{"formula": "BaSrPbF6", "sg": "Imm2", "case": "+2% uniaxial strain along [100]", "xc": "GGA-PBEsol", "volume [Å³ per atom]": 17.6}
{"formula": "Bi2AuCuBa4", "sg": "P4/mmm, no. 123", "xc": "rSCAN", "volume [Å³ per atom]": 36.3}
{"formula": "Pb3H4Br2", "sg": "P-3m1, no. 164", "xc": "SevenNet-l3i5 (machine-learned potential)", "volume [Å³ per atom]": 25.5}
{"formula": "Sr2FeAsO6", "sg": "I4/m", "case": "spins alternating (101) planes", "xc": "GGA-PBEsol", "volume [Å³ per atom]": 11.4}
{"formula": "PtAl2SnO6", "sg": "R3", "xc": "GGA-PBEsol", "volume [Å³ per atom]": 10.4}
{"formula": "SnV4C2Se", "sg": "P-6m2, no. 187", "xc": "r²SCAN", "volume [Å³ per atom]": 12.9}
{"formula": "Zn2HgPbTe4", "sg": "P3m1, no. 156", "xc": "GGA-PBEsol", "volume [Å³ per atom]": 33.4}
{"formula": "PdSe2 (palladium diselenide)", "sg": "Pa-3, no. 205", "xc": "MACE-MPA-0 (machine-learned potential)", "volume [Å³ per atom]": 20.4, "experimental value": "PdSe2 (Pbca): volume = 21.20 Å³/atom (diffraction)"}